DFT results

compound, space group, system, expt., functional, remark, highest optical phonon frequency at Γ [1/cm]
MgHgS2, No. 123, -, -, DFT (PBE), without LO-TO splitting, 253
Sb2Te3, No. 166, "+3% biaxial strain parallel to (0001), zero out-of-plane strain", "unstrained Sb2Te3 (rhombohedral, R-3m): highest zone-centre phonon 165 cm⁻¹ (Raman spectroscopy)", PBE+D3(BJ), without LO-TO splitting, 157